SG4 gives LaCoAl4 [Cmcm] a near-Fermi-level density of states (DOS, window half-width ≈ 0.4 eV) of 0.457 states/eV per atom.

PBEsol+D3 predicts that alpha-CuGaO2 (shear strain of +3.38% between the [1-100] and [0001] directions) (remark: doubtful) has a directional harmonic mean hole mass ⟨1/mh*⟩⁻¹ of 1.012 mₑ.

B1WC predicts that CsCuBr2I [I4/mmm] (cell parameters taken from CsAgBr2I) has a computed band gap of 0.88 eV.

BEEF-vdW predicts that SrRhF6 [R-3m] has a magnetization M of 0.12 μB/atom.

DFT (PBEsol) predicts that AuAg4CuSn4 [Pm] (+1% biaxial strain in the (100) plane) has a largest Ag–ligand distance in the first coordination shell of 3.499 Å and a strain component in the direction normal to (100) of -1.517 %.

Measurements on Sr2Cr3As2O2 (I4/mmm) find an ordered moment of 3.34 μB (for Cr, neutron powder diffraction). DFT (PBEsol) gives Sr2Cr3As2O2 [I4/mmm] (spins alternating (100) planes) (remark: doubtful: differences from other cells or methods may come from unequal k-meshes, smearings or other settings) a highest spin magnetic moment among all atomic sites of 2.551 μ_B.

HSE12s gives La2Ru3CoAl4 [P-4m2] an average volume per atom of 18.6 Å3/atom.

DFT (PBEsol) gives Mn3Co2Ni7 [Pmmm] (-2.25% uniaxial strain along [100]) a lattice parameter a of 3.388 Å, a lattice constant b of 3.534 Å, a c lattice constant of 10.61 Å, a mass density of 9.067 g/cm^3, an avg. NN distance rNN of 2.443 Å and a shortest bond length from Co to its first coordination sphere of 2.434 Å.

DFT-LDA gives RbGeO [I4/mmm] (pressurized to 3 GPa) a near-Fermi-level density of states (DOS, window half-width ≈ 0.2 eV) of 0.221 states/eV per atom.

HSE06 hybrid DFT predicts that KAgC2N2 [R-3m] (-2% uniaxial strain along [1-100]) has a computed band gap of 4.60 eV.

DFT (PBEsol) gives Co2Pt2Ni3 [R-3m] (-1.2% uniaxial strain along [1-100]) a near-Fermi-level density of states (DOS, window half-width ≈ 0.2 eV) of 1.268 states/eV per atom, a spin polarization P close to the Fermi level of -72.66 %, a highest spin magnetic moment among all atomic sites of 1.812 μ_B, an E(ε) − E(0) of 1.821 meV atom⁻¹ and a uniaxial stress (tension positive) of -4.169 GPa.

HSE06 hybrid DFT gives AuBiTe [C2/c] (on the lattice of AuSbTe) a computed smallest direct gap of 0.812 eV.